Computed values

[DFT-PBEsol] Zr3TiO8 in P-4m2, at 10 GPa: change in volume = -4.661 %
[DFT-PBEsol] rock-salt ZrN in Fm-3m: bulk modulus = 270 GPa; vs lab value: bulk modulus = 216 GPa (single crystal, from measured single-crystal elastic constants)
[DFT-PBE] rutile hafnia in No. 136, +1.2% biaxial strain in the (001) plane: volume = 12.9 Å³/atom; vs lab value: unstrained HfO2 (P21/c): volume = 11.53 Å³/atom (diffraction)
[RPBE] WMo₂N₃ in No. 187 (remark: doubtful: the average over energy may be far from the value at the Fermi level itself, and can even change the other way): density of states within about 0.4 eV of the Fermi level = 0.458 states/eV per atom
[HSE06@PBE] SnC7 in P-43m, on the lattice of GeC7: calculated band gap = 2.27 eV
[DFT (r2SCAN)] V₃Se₄S₂, sheet: net magnetic moment = 0.27 μB/atom
[HSE06@PBE] W3MoSe8 in P-6m2, at 8 GPa: calculated band gap = 0.84 eV
[PBE+D3] SnSSe, sheet (remark: doubtful): ionization energy = 6.14 eV
[DFT (r2SCAN)] 6H-silicon carbide in No. 186, +1.5% biaxial strain in the (0001) plane: calculated band gap = 2.31 eV; vs lab value: unstrained SiC (6H, P63mc): band gap = 3.03 eV
[RPBE] VSnSe₃S, sheet: net magnetic moment = 0.15 μB/atom
[DFT-PBE] β-silicon nitride: volume = 10.6 Å³/atom; vs lab value: volume = 10.39 Å³/atom (150 K, diffraction)
[PET-MAD-S 1.6+D3(BJ) (machine-learned potential)] selenium in No. 152 (remark: doubtful: it relaxed to a cell whose proportions differ from the given one's by over 8%): volume = 27.6 Å³/atom; vs lab value: volume = 26.10 Å³/atom (diffraction)
[PBEsol+D3] Sn₂CO₆ in No. 21: mean electron effective mass = 0.40 m_e
[DFT-PBEsol] titania-II, +2% uniaxial strain along [010]: volume = 10.2 Å³/atom; vs lab value: unstrained TiO2 (P42/mnm): volume = 10.39 Å³/atom (diffraction)
[vdW-DF-C09] BN in P63/mmc, +0.5% biaxial strain in the (0001) plane: mean electron effective mass = 0.54 m_e
[MACE-MPA-0 (machine-learned potential)] Li₂MgPb in No. 194: elastic constant C44 = 13.26 GPa, Poisson's ratio (Hill average) = 0.238, longitudinal speed of sound in a polycrystal = 3.444 km/s, transverse speed of sound in a polycrystal = 2.019 km/s, elastic Debye temperature = 235.3 K
[DFT (LDA)] HfWO₅ in No. 107: calculated smallest direct gap = 1.453 eV
[MACE-MPA-0 (machine-learned potential)] LaTiNSe2 in I212121: lowest optical phonon at the zone centre (negative if imaginary) = 44.76 cm⁻¹
[rSCAN] BaSrZr₂O₆ in No. 123: calculated smallest direct gap = 3.837 eV
[DFT (LDA)] ScSb₃Te₆ in No. 160 (remark: doubtful: it includes the strain energy of another functional's geometry): formation energy = -0.40 eV/atom
[DFT (r2SCAN)] KLaSn₂O₆ in No. 123 (remark: doubtful): hole mass (harmonic mean over directions) = 2.095 m_e
[DFT-PBEsol] KCuH₂S₂ in No. 115, at 8 GPa: lattice constant a = 4.905 Å, lattice constant c = 3.412 Å, density = 3.414 g/cm³, mean distance to the nearest neighbour = 1.785 Å, mean distance from the Cu site to its 8 nearest neighbours = 2.659 Å
[GW (G0W0@PBE)] AgLiClBr in P3m1: calculated smallest direct gap = 3.922 eV
[DFT (LDA)] TaNbCN in No. 187: density of states within about 0.2 eV of the Fermi level = 0.491 states/eV per atom